Simulation summary

Within BEEF-vdW, Cr3WTi2C6 in C2/m (-1.5% uniaxial strain along [010]) is found to have an atomic volume of 9.4 Å3/atom.
Si₂Ta in Pnma was studied in LDA, where its atomic volume equals 14.8 Å3/atom. As measured, Si2Ta (P6422) has a volume of 14.47 Å³/atom (diffraction).
Al₂CuIr₂MnZr₂ in P-4m2 was studied in r2SCAN, where its atomic volume equals 15.2 Å3/atom.
Within SevenNet-l3i5 (machine-learned potential), Hf2Mn3Fe in R-3m is found to have an atomic volume of 14.3 Å3/atom.
As₂F₂O₆Zr in P-3m1 (ε_[0001] = -2.4%, uniaxial) was studied in r2SCAN+D3(BJ) (remark: doubtful: it relaxed to a cell whose proportions differ from the given one's by over 8%), where its atomic volume equals 14.3 Å3/atom.
CoGeMnRh in F-43m was studied in MACE-MPA-0 (machine-learned potential), where its atomic volume equals 13.1 Å3/atom.
Within PBEsol, Ag₃V in P6₃/mmc is found to have an atomic volume of 16.4 Å3/atom.
Cu₃NbS₄ in I-42m was studied in HSE06, where its atomic volume equals 19.1 Å3/atom. Measurements on Cu3NbS4 (P-43m) find a volume of 20.80 Å³/atom (294 K, diffraction).
Within r2SCAN, GaNiZr₄ in P4/mcc (pressure: 9 GPa) is found to have an atomic volume of 18.1 Å3/atom.
Cd₃PbS₄ in Pm was studied in PBEsol, where its atomic volume equals 26.6 Å3/atom.
Within r2SCAN+D3(BJ), Hf₂PtSe₄Te₂ in Cm is found to have an atomic volume of 26.1 Å3/atom.
CoLiPbZr in P4₂/mmc was studied in PET-OMat-S (machine-learned potential), where its atomic volume equals 16.7 Å3/atom.
Within r2SCAN, Se₄SiZn₂ in I-42d is found to have an atomic volume of 23.3 Å3/atom.
Within r2SCAN, Ba2RuCdO6 in Fm-3m is found to have an atomic volume of 14.3 Å3/atom.
Ti2W2C3 in R-3m was studied in HSE06, where its atomic volume equals 11.3 Å3/atom.
CoNi in R-3m (pressure: 9 GPa) was studied in r2SCAN-L, where its atomic volume equals 10.3 Å3/atom.
Mg₄O₈SiSn in P3m1 was studied in BLYP+D3, where its atomic volume equals 11.7 Å3/atom.
LiNaO₄W in I-4 was studied in PET-OMat-S (machine-learned potential), where its atomic volume equals 17.0 Å3/atom.
Within BEEF-vdW, BaNiO₃ in P6₃mc (+0.75% biaxial strain parallel to (0001)) is found to have an atomic volume of 14.1 Å3/atom. In experiments on unstrained BaNiO3 (P63mc), the volume is 13.20 Å³/atom (diffraction).
Within MACE-MPA-0 (machine-learned potential), Ga₃TiV₂ in Cmmm is found to have an atomic volume of 14.6 Å3/atom.
TiNi2Al in Fm-3m (-0.8% biaxial strain in the (001) plane) was studied in LAK, where its atomic volume equals 12.9 Å3/atom.
NiPtRuSi₃ in Pm was studied in HSE06, where its atomic volume equals 12.8 Å3/atom.
BaGa₅Ni₂ in Immm was studied in PBEsol, where its atomic volume equals 17.7 Å3/atom.
B₂MoPd in Pnma was studied in PBEsol, where its atomic volume equals 10.5 Å3/atom.
Hg₂S₅Zn₃ in R3m (ε_[1-100] = -3%, uniaxial) was studied in PET-OMAD-S (machine-learned potential), where its atomic volume equals 21.3 Å3/atom.
CoRe₃ in P6₃/mmc was studied in PET-OMat-S (machine-learned potential), where its atomic volume equals 13.8 Å3/atom.
Within SevenNet-l3i5 (machine-learned potential), BPd₂ in Pnnm (+2.25% biaxial strain parallel to (001)) is found to have an atomic volume of 13.2 Å3/atom. Experiment gives unstrained BPd2 (Pnnm) a volume of 12.47 Å³/atom (diffraction).
CoPtRhV in Pmmm was studied in PBEsol, where its atomic volume equals 12.8 Å3/atom.
CoCu3C6N6 in P-31m was studied in r2SCAN (remark: doubtful: two programs disagree under PBEsol), where its atomic volume equals 15.9 Å3/atom.
Within BEEF-vdW, Ge6Se5Te in C2/m (+0.5% uniaxial strain along [010]) is found to have an atomic volume of 25.3 Å3/atom.
Cr₄MgMo in F-43m was studied in optPBE-vdW, where its atomic volume equals 13.3 Å3/atom.
Cr₂GaN in R-3m was studied in PBEsol, where its atomic volume equals 10.9 Å3/atom.